First-principles data

half-Heusler HfRhSb by SevenNet-l3i5+D3(BJ) (machine-learned potential) → volume 20.3 Å³/atom
CsRbMg2Cl6 (Fm-3m, No. 225) by rev-vdW-DF2 → volume 26.1 Å³/atom
L12 zirconium trialuminide, at 3 GPa by DFT-LDA → volume 16.1 Å³/atom [lab value: ZrAl3 (I4/mmm) at ambient pressure: volume = 17.26 Å³/atom (diffraction)]
CaMgLaAg (F-43m, No. 216) by OFR2 → volume 27.6 Å³/atom